Computed values

Formula; Symmetry; Case; Functional; Remark; Result; measured
Ti₈BiO₇; Cmmm, No. 65; -1.2% isotropic strain within the (001) plane; MACE-MPA-0 (machine-learned potential); -; "energy relative to the unstrained cell 2.043 meV/atom; mean in-plane stress, positive in tension -2.121 GPa"; -
VZrC₂; P4/mmm, No. 123; lattice fixed to that of HfZrC₂; LDA; -; magnetic moment 0.00 μB/atom; -
Pb2SSe; P4/mmm; -; r2SCAN; -; lowest optical phonon at the zone centre (negative if imaginary) -43.83 cm⁻¹; -
Pt₆Si₅; P2₁/m, No. 11; -3% axial strain along [010] at fixed cross-section; r2SCAN; -; "mean distance to the nearest neighbour 2.383 Å; shortest distance from Pt to its first shell of neighbours 2.322 Å; longest distance from Pt to its first shell of neighbours 2.971 Å"; -
HfTiV₂O₈; C222, No. 21; -1% isotropic strain within the (010) plane; PBEsol; -; magnetic moment 0.16 μB/atom; -
Li₂Ag₄ZnPb; R3̄m, No. 166; -; PBE; -; volume 18.0 Å³/atom; -
Pd₂SeTe; P6̄m2, No. 187; +2% isotropic strain within the (0001) plane; PBE; -; lowest optical phonon at the zone centre (negative if imaginary) 58.88 cm⁻¹; -
Al2O3; C2/c; -; PBEsol; -; theoretical band gap 4.58 eV; Al2O3 (phase not stated): band gap 8.7 eV (approximate value)
Ge₃C; P4̄m2, No. 115; -; MACE-MPA-0 (machine-learned potential); doubtful: it relaxed to a cell whose proportions differ from the given one's by over 8%; bulk modulus 132 GPa; -
Rb2Mg5Sn3; I4/mmm; on the lattice of K2Mg5Sn3; PBEsol; -; "mean distance to the nearest neighbour 3.075 Å; mean distance from the Rb site to its 9 nearest neighbours 3.754 Å"; -
B2 ScCu; -; -; LDA; -; volume 15.8 Å³/atom; volume 17.26 Å³/atom (diffraction)
Ge₃SSe₂; P3̄m1, No. 164; -; MACE-MPA-0 (machine-learned potential); without LO-TO splitting; highest zone-center phonon 217 cm-1; -
Ca₂SbH; P6̄m2, No. 187; pressurized to 6 GPa; optB88-vdW; -; electron effective mass 1.11 m_e; -
SbGa₅P₃As₃; P3m1, No. 156; pressurized to 4.5 GPa; PBE; -; "lattice constant a 3.886 Å; lattice constant c 20.60 Å; density 4.859 g/cm³; mean distance to the nearest neighbour 2.402 Å; mean distance from the Sb site to its 4 nearest neighbours 2.746 Å"; -
WMo₃S₈; Pmm2, No. 25; +2.4% isotropic strain within the (001) plane; PBE+D3(BJ); -; volume 18.0 Å³/atom; -
GaZn; P4/mmm, No. 123; -; PBE; without LO-TO splitting; highest zone-center phonon 117 cm-1; -
Pt₄S₃Se₃Te₂; Pm, No. 6; -1.6% [010] uniaxial strain; PBEsol; -; "longest distance from Pt to its first shell of neighbours 2.676 Å; mean transverse strain 0.945 %"; -
SnSi₇C₈; Pm, No. 6; -; GFN1-xTB (tight binding); -; bulk modulus 198 GPa; -
Co₂AuNiAs₂; P6̄2m, No. 189; -; PET-OMat-S (machine-learned potential); without LO-TO splitting; highest zone-center phonon 264 cm-1; -
lithium niobite (LiNbO₂); -; +1% isotropic strain within the (0001) plane; HSE06@PBE; -; theoretical smallest direct gap 2.300 eV; -
NaInTe2; I4/mcm; -; LDA; -; "elastic constant C11 29.06 GPa; elastic constant C12 31.76 GPa; elastic constant C13 12.28 GPa; elastic constant C33 72.97 GPa; elastic constant C44 9.63 GPa"; -
Sc4InN5; I4/mmm; -; PET-OMAD-S (machine-learned potential); -; formation energy -1.62 eV/atom; -
Pb3Zr2TiO9; Amm2; -; SevenNet-l3i5+D3(BJ) (machine-learned potential); -; lowest optical phonon at the zone centre (negative if imaginary) -156.3 cm⁻¹; -
MoPtNiAl₃; Amm2, No. 38; +2.4% axial strain along [100] at fixed cross-section; PBEsol; -; "density of states within about 0.2 eV of the Fermi level 0.636 states/eV per atom; energy relative to the unstrained cell 5.046 meV/atom; uniaxial stress, positive in tension 5.233 GPa"; -
HgClI; P4̄m2, No. 115; -; HSE06@PBE; -; theoretical band gap 1.67 eV; -
InGa₃O₆; Cm, No. 8; -; HSE06@PBE; -; theoretical smallest direct gap 2.886 eV; In0.5Ga1.5O3 (alloy, monoclinic beta-Ga2O3 type (dominant), C2/m): band gap 4.55 eV (film)
InScO₃; P6₃/mmc, No. 194; -; MACE-MPA-0 (machine-learned potential); without LO-TO splitting; highest zone-center phonon 567 cm-1; -
VMoO₅; I4mm, No. 107; -; PBE; -; formation energy -2.06 eV/atom; -
TcNBr; P6̄m2, No. 187; -; r2SCAN; doubtful: it includes the strain energy of another functional's geometry; formation energy 0.46 eV/atom; -
antiperovskite Ca₃SnO; Pm3̄m, No. 221; -1.5% isotropic strain within the (001) plane; PBE; without LO-TO splitting; highest zone-center phonon 307 cm-1; -
ZnSnO3; C2/m; +2.4% uniaxial strain along [010]; rigid-ion Morse (force field); -; volume 12.2 Å³/atom; -
VO₂; I4₁/amd, No. 141; -; PBEsol; -; "density 4.322 g/cm³; mean distance to the nearest neighbour 1.903 Å; lattice constant a 3.735 Å; lattice constant c 9.138 Å; mean distance from the V site to its 6 nearest neighbours 1.908 Å"; VO2 (P21/c): density 4.68 g/cm³